Simulation summary

* GeMn [P6/mmm]: PBEsol density of states within about 0.2 eV of the Fermi level 0.714 states/eV per atom, spin polarisation near the Fermi level 27.19 %, shear modulus (Hill average) 91.26 GPa, Young's modulus (Hill average) 225.0 GPa, elastic constant C11 258.1 GPa, elastic constant C12 82.62 GPa
* Ba2BiLi2Sb [Imma], -2% biaxial strain in the (001) plane: evGW@r2SCAN calculated smallest direct gap 0.664 eV
* ScFe2CoC [P4/mmm]: PBEsol+DMFT largest lasting moment of a d shell in the paramagnet 0.834 μB, largest instantaneous moment of a d shell 1.913 μB, mass enhancement of the quasiparticles 2.148
* AsCoPd [F-43m]: PBEsol formation energy -0.16 eV/atom
* AlGaS3 [Pmm2]: r2SCAN formation energy -1.05 eV/atom
* InNi4Pt [P-6m2]: OFR2 (remark: doubtful: it includes the strain energy of another functional's geometry) formation energy 0.03 eV/atom
* CrMnSe4 [C2/m]: optPBE-vdW density of states within about 0.2 eV of the Fermi level 0.395 states/eV per atom, spin polarisation near the Fermi level 61.69 %, largest spin moment on one atom 3.041 μB
* AlIn5P5Sb [P3m1], +1% uniaxial strain along [1-100]: PBEsol energy relative to the unstrained cell 0.477 meV/atom, uniaxial stress, positive in tension 0.719 GPa
* Ru3Cu2Si5 [R-3m]: r2SCAN density 7.610 g/cm³, mean distance to the nearest neighbour 2.509 Å, lattice constant a 4.105 Å, lattice constant c 25.61 Å, mean distance from the Cu site to its 8 nearest neighbours 2.527 Å
* Co13Mn3 [Cmm2]: MACE-MPA-0 (machine-learned potential) (remark: without LO-TO splitting) highest zone-center phonon 222 cm-1
* LiS2Yb [R-3m]: HSEsol volume 18.8 Å³/atom
* Ca2O8V3 [C2/m], -0.75% biaxial strain in the (001) plane: HISS calculated band gap 3.69 eV
* B2BaGeO6 [R-3]: SCAN+rVV10 formation energy -2.68 eV/atom
* AlF6NiTl [P312], +3.6% biaxial strain in the (0001) plane: evGW@r2SCAN (remark: doubtful: the step to a band edge, which was taken from another method's bands, may not hold here) calculated band gap 9.75 eV
* Re3Se2Te4 [P-6m2]: r2SCAN+rVV10 formation energy 0.09 eV/atom
* HfZr4C4P [I4/mmm]: N12 formation energy -0.87 eV/atom
* orthorhombic CoMnSi, +2% uniaxial strain along [010]: r2SCAN volume 12.1 Å³/atom [expt.: unstrained CoMnSi (Pnma): volume 12.34 Å³/atom (diffraction)]
* BAlPSb [P-4m2]: WC calculated band gap 0.00 eV
* CrMnP2 [P63/mmc], on the lattice of MnWP2: WC magnetic moment 0.43 μB/atom
* PtRu9 [P-6m2], at 10 GPa: r2SCAN change in volume -2.805 %
* Ga5AlN3As3 [P3m1]: PET-OMAD-S (machine-learned potential) shear modulus (Hill average) 36.92 GPa, Young's modulus (Hill average) 98.27 GPa, elastic constant C11 133.9 GPa, elastic constant C12 72.61 GPa, elastic constant C13 66.36 GPa, elastic constant C33 205.5 GPa
* GeMn4SiV2 [I4mm]: r2SCAN (remark: doubtful) formation energy -0.18 eV/atom
* Rb2KAg3Bi2 [R-3m]: r2SCAN50 calculated smallest direct gap 3.766 eV
* CrO6Sr2Ta [P4/mbm], spins alternating (100) planes: r2SCAN largest spin moment on one atom 2.722 μB, energy relative to the ferromagnetic start -126.3 meV per Cr atom
* Al5Co4W [P4/mmm]: PBEsol+DMFT calculated band gap 0.00 eV
* AlH5Na2 [P4/mmm]: EV93 hole mass (harmonic mean over directions) 1.114 m_e, median energy of the optical transitions 7.631 eV
* ordered Si0.5Ge0.5S2 [P-3m1]: LDA volume 18.1 Å³/atom
* alpha-Si3N4 [P31c], +3.6% shear strain between [0001] and [11-20]: GFN1-xTB (tight binding) electron effective mass 0.94 m_e [expt.: Si3N4 (amorphous): electron mass 0.5 m_e (film, approximate value)]
* Ga2InN6Sc3 [Amm2]: PBEsol electron effective mass 0.10 m_e
* B2PbSe4 [I422]: WC volume 21.8 Å³/atom
* HgSSeZn [P3m1], -1.5% biaxial strain in the (10-10) plane: HSE06 volume 24.2 Å³/atom
* Ga3Se2 [R-3m]: MS1 density of states within about 0.2 eV of the Fermi level 0.273 states/eV per atom